Simulation summary

Within hybrid DFT (HSE06), TaNbAl6 intermetallic in P4/mmm (1 + 1 superlattice) is found to have a density of states within about 0.4 eV of the Fermi energy of 0.120 states/eV per atom.

HfTi2N (hafnium titanium nitride) in Cmc2_1 was studied in BEEF-vdW, where its density of states within about 0.4 eV of the Fermi energy equals 0.796 states/eV per atom.

Measurements on Co0.5Ni0.5 (alloy, Fm-3m) find a magnetic anisotropy constant of -0.0108 MJ/m³ (293 K, K1; composition in %). Measurements on CoNi (alloy, Fm-3m) find an ordered moment of 1.8 μB (for Co, neutron diffuse scattering). Within DFT (PBEsol), L10 CoNi (1 + 1 superlattice) is found to have a density of states within about 0.4 eV of the Fermi energy of 1.172 states/eV per atom, a spin polarization P close to the Fermi level of -69.94 %, a maximum atom-resolved spin moment of 1.650 Bohr magnetons, a MCA energy (positive for easy-axis anisotropy) of 0.081 meV per atom, a MAE density (easy axis if positive) of 1.247 MJ/m³ and a μ_orb of the most magnetic element of 0.082 Bohr magnetons.

MnPd4Cu3 in P4/mmm was studied in DFT (r2SCAN), where its density of states within about 0.4 eV of the Fermi energy equals 0.351 states/eV per atom, its spin polarization P close to the Fermi level equals 1.47 % and its maximum atom-resolved spin moment equals 4.010 Bohr magnetons.

Within HISS, 6R-tantalum(IV) sulfide is found to have a density of states within about 0.4 eV of the Fermi energy of 0.412 states/eV per atom.

Within r2SCAN+rVV10, MoNi3Cu2Pd2 in Pmm2 (1 + 1 superlattice) is found to have a density of states within about 0.4 eV of the Fermi energy of 0.996 states/eV per atom.

Within hybrid DFT (HSE06), zeta-phase Ta4C3 is found to have a density of states within about 0.4 eV of the Fermi energy of 0.198 states/eV per atom.

NbTiMoCo intermetallic in P4mm was studied in DFT (PBEsol), where its density of states within about 0.4 eV of the Fermi energy equals 0.910 states/eV per atom.

Nb2SeS in Pmm2 (2 + 2 superlattice) was studied in DFT (r2SCAN), where its density of states within about 0.4 eV of the Fermi energy equals 0.629 states/eV per atom.

Ag2Zn2InGa intermetallic in Pm was studied in hybrid DFT (HSE06), where its density of states within about 0.4 eV of the Fermi energy equals 0.246 states/eV per atom.

MoW intermetallic in P4/mmm (3 + 3 superlattice) was studied in OFR2, where its density of states within about 0.4 eV of the Fermi energy equals 0.564 states/eV per atom.

Within DFT (LDA), TiTaCu intermetallic in P4/nmm is found to have a density of states within about 0.4 eV of the Fermi energy of 0.913 states/eV per atom.

Ti6SnGeN2 in C2/m (2 + 2 superlattice) was studied in HISS+SOC, where its density of states within about 0.4 eV of the Fermi energy equals 0.416 states/eV per atom.

Within DFT (PBEsol), LaNiCu2 in R3m is found to have a density of states within about 0.4 eV of the Fermi energy of 0.591 states/eV per atom.

Within mBEEF, CdTiGa2 intermetallic in P4/mmm is found to have a density of states within about 0.4 eV of the Fermi energy of 0.355 states/eV per atom.

Within DFT (LDA), Fe3Ni intermetallic in C2/m is found to have a density of states within about 0.4 eV of the Fermi energy of 1.650 states/eV per atom, a spin polarization P close to the Fermi level of 14.50 % and a maximum atom-resolved spin moment of 1.865 Bohr magnetons.